{"compound": "LiLuSTe", "space_group": "P3m1", "system": "(11-20) surface, 6.1 Å film", "method": "r2SCAN+D3(BJ)+SOC", "surface energy [J/m2]": 0.8}
{"compound": "Ba1 Ga1 Sb3 Sn1", "space_group": "#11", "method": "GAM", "enthalpy of formation [eV atom⁻¹]": -0.2}
{"compound": "Ba2Sr3Ca4", "space_group": "C2/m", "system": "(001) surface, 8.6 Å film", "method": "HISS+SOC", "WF [eV]": 2.6}
{"compound": "(1 0 0)-oriented Cd2 Se1 Te2 Zn1 surface", "space_group": "#119", "system": "6.6 Å thick layer", "method": "HSEsol", "ionization potential [eV]": 5.8}
{"compound": "Cu3Au-type MnPt₃", "system": "Mg on the Pt site (MgPt), substitution level 1/24", "method": "hybrid DFT (HSE06)", "N(E) within ~0.4 eV of E_F [states/eV per atom]": 0.455, "spin polarisation near the Fermi level [%]": 6.15, "largest local spin magnetic moment μ_spin [Bohr magnetons]": 4.312}
{"compound": "La3 Pt8 Zn1", "space_group": "#8", "system": "neutral La vacancy (VLa) (next to 1 La, 12 Pt and 3 Zn), 36-atom supercell", "method": "HSE12s", "N(E) within ~0.4 eV of E_F [states/eV per atom]": 0.405}
{"compound": "Ag1 La2 Ni4 P3", "space_group": "#115", "system": "neutral Ni vacancy (VNi) (site 1 of 3), 30-atom supercell", "method": "DFT-PBEsol", "N(E) within ~0.4 eV of E_F [states/eV per atom]": 0.542}
{"compound": "Br2 Cl4 Tl2 Zr1", "space_group": "#12", "system": "S on the Br site (SBr), substitution level 1/8", "method": "DFT (LDA)", "calculated width of the largest electronic gap close to E_F [eV]": 2.262, "calculated highest occupied to lowest unoccupied eigenvalue gap [eV]": 0.117}
{"compound": "(1 1 0)-oriented Ag2 Cu1 In4 surface", "space_group": "#12", "system": "4.1 Å thick layer", "method": "hybrid DFT (HSE06)", "remark": "doubtful", "N(E) within ~0.2 eV of E_F [states/eV per atom]": 0.365}
{"compound": "(1 1 0)-oriented As1 Sn3 Te2 surface", "space_group": "#139", "system": "9.1 Å thick layer", "method": "DFT (r2SCAN)", "WF [eV]": 4.6}
{"compound": "ZnPS3", "space_group": "R-3", "system": "sheet, 2 layers", "method": "DFT (LDA)", "calculated E_g (direct) [eV]": 2.469}
{"compound": "ordered Sc₀.₇₅Ga₀.₂₅N", "space_group": "#65", "system": "neutral N vacancy (VN) (next to 1 Ga and 5 Sc), 32-atom supercell, referenced to the pure elements", "method": "DFT-PBEsol", "formation energy E_f [eV]": 3.4}
{"compound": "S2 Sb2 Te1", "space_group": "#160", "method": "rVV10", "remark": "without LO-TO splitting", "top zone-centre optical mode [cm^-1]": 234}
{"compound": "Ge5 Si1 Zr6", "space_group": "#5", "method": "DFT (LDA)", "remark": "doubtful: it includes the strain energy of another functional's geometry", "mixing energy relative to ZrSi and ZrGe in the Cmcm structure [meV/atom]": 3.931}
{"compound": "Au5 Co1 In1 Sn1", "space_group": "#6", "method": "DFT-PBEsol", "magnetization M [μB per atom]": 0.2}
{"compound": "Ba2 Ga1 Te4", "space_group": "#11", "system": "neutral Te vacancy (VTe) (site 3 of 3), 28-atom supercell, referenced to the pure elements", "method": "DFT (r2SCAN)", "remark": "doubtful", "formation energy E_f [eV]": 0.9}
{"compound": "VAlO3", "space_group": "P21/m", "method": "r2SCAN+D3(BJ)", "remark": "not the ground state; doubtful", "electron effective mass [m₀]": 2.53}
{"compound": "Mg2SiO4", "space_group": "I-42d", "observed": "Mg2SiO4 (Pnma): optical gap = 8.4 eV (optical absorption and reflectivity)", "method": "optB88-vdW", "calculated width of the largest electronic gap close to E_F [eV]": 4.420, "calculated highest occupied to lowest unoccupied eigenvalue gap [eV]": 4.420}
{"compound": "(112̄0)-oriented Cr1 Ir2 Pd1 surface", "space_group": "#166", "system": "13.4 Å thick layer", "method": "DFT-PBEsol", "WF [eV]": 4.8}
{"compound": "Mo1 N4 Nb3", "space_group": "#187", "system": "neutral N vacancy (VN) (next to 3 Mo and 3 Nb), 32-atom supercell, referenced to the pure elements", "method": "DFT (r2SCAN)", "formation energy E_f [eV]": 1.3}
{"compound": "(0 1 0)-oriented Cu1 La2 Sn6 surface", "space_group": "#38", "system": "8.9 Å thick layer", "method": "HISS", "remark": "doubtful: it includes the strain energy of another functional's geometry", "surface energy [J/m2]": 0.8}
{"compound": "Be1 Cu2 Ge1 Se4", "space_group": "#121", "system": "P on the Se site (PSe), substitution level 1/16", "method": "DFT-PBEsol", "N(E) within ~0.4 eV of E_F [states/eV per atom]": 0.254}
{"compound": "Ru2 Y3 Zn1", "space_group": "#123", "method": "PET-OMat-S (machine-learned potential)", "remark": "without LO-TO splitting", "top zone-centre optical mode [cm^-1]": 194}
{"compound": "zinc blende beryllium selenide", "space_group": "#216", "system": "P on the Be site (PBe), substitution level 1/27", "method": "DFT-PBEsol", "remark": "doubtful: the moment doesn't fit the electron count, so bands are partly filled on this k-mesh", "total magnetic moment per cell [Bohr magnetons]": 0.517, "largest local spin magnetic moment μ_spin [Bohr magnetons]": 0.168}